Compound & Space group & System & Theory & Remark & Net moment [μB/atom] & experimental value \\
\hline
Ho$_2$O$_2$S & P-3m1 & - & PBEsol & - & 1.6 & - \\
Ta5V5N12 & P321 & - & HSE06 & - & 0.1 & - \\
Ba$_2$NiGe$_2$O$_7$ & P2$_1$2$_1$2 & - & PBE+U & - & 0.2 & - \\
KFe2As2 & I4/mmm & -0.5% uniaxial strain along [100] & PBEsol & - & 0.3 & - \\
Al$_5$Co$_2$MnPtNi & Pm & - & optB86b-vdW & - & 0.1 & - \\
TiPtAl$_2$ & Fm-3m & ε_[110] = +1%, uniaxial & PBE & - & 0.5 & - \\
Ni$_2$CN & P4/mmm & using the V$_2$CN cell parameters & r²SCAN & - & 0.2 & - \\
MnPtO3 & R-3 & - & r²SCAN & - & 0.0 & - \\
Mn$_2$Co$_4$GeSb & R-3m & - & LDA & - & 1.3 & - \\
Y$_2$FeAlO$_6$ & Fm-3m & using the La$_2$FeAlO$_6$ cell parameters & PBE & - & 0.5 & - \\
9R-BaMnO$_3$ & - & - & LDA+U & not the ground state & 0.6 & - \\
ZrRu2N3 & I4/mmm & - & LDA & - & 0.2 & - \\
Li$_4$Fe$_3$CoO$_8$ & C2/m & - & PBE+U & - & 0.9 & - \\
AlNi & R-3m & using the AlCu cell parameters & AM05 & - & 0.0 & - \\
L10 PdNi & - & - & LDA & - & 0.5 & - \\
FeCo$_3$ & Pmmm & - & LDA & - & 1.8 & - \\
Mn6SnGeC2 & P4/mmm & - & r²SCAN & - & 1.6 & MnSn0.166667Ge0.166667C0.333333 (alloy, Pm-3m): saturation moment per atom 0.144 μB (1.8 K, isothermal magnetization M(H)) \\
BiRuO3 & Pm-3m & - & r²SCAN & - & 0.2 & - \\
RuRhCo$_2$ & P3m1 & +0.75% biaxial strain parallel to (0001) & LDA & - & 0.7 & - \\
CoAg & P4/nmm & - & WC & - & 0.9 & - \\
CaY$_2$CrO$_6$ & R-3 & -1% biaxial strain parallel to (0001) & AM05 & - & 0.2 & - \\
Ni & - & - & revPBE & - & 0.6 & saturation moment per atom 0.6 μB (bulk value) \\
Fe$_2$Ni & P-3m1 & -3.6% biaxial strain parallel to (0001) & LDA & - & 1.8 & - \\
MnS$_2$ & Pa-3 & AFM stacking of FM (111) layers & PBEsol & - & 0.0 & - \\
FePt & Pm-3m & using the FeCo cell parameters & LDA & - & 1.0 & unstrained FePt (L1_0, P4/mmm): saturation moment per atom 1.7 μB (approximate value, magnetometry) \\
AuMn & Pm-3m & - & PBE & not the ground state & 2.1 & - \\
Heusler-type Mn$_3$Si & - & - & LDA (VWN) & - & 0.3 & - \\
Heusler Co2MnSb & Fm-3m & - & PBEsol & - & 1.5 & - \\
MnCuZnAl & P4mm & under an applied pressure of 12 GPa & PBE & - & 0.6 & - \\
Zr$_2$VRu$_3$Si$_3$ & Amm2 & ε_[100] = -4.5%, uniaxial & PBEsol & doubtful & 0.0 & - \\
CoMnCSe & Pmn21 & on the lattice of CoMnCTe & r²SCAN & doubtful & 0.6 & - \\
Fe$_{2}$BiTiO$_{6}$ & #146 & +4.5% (0001) biaxial strain & PBEsol & - & 0.0 & - \\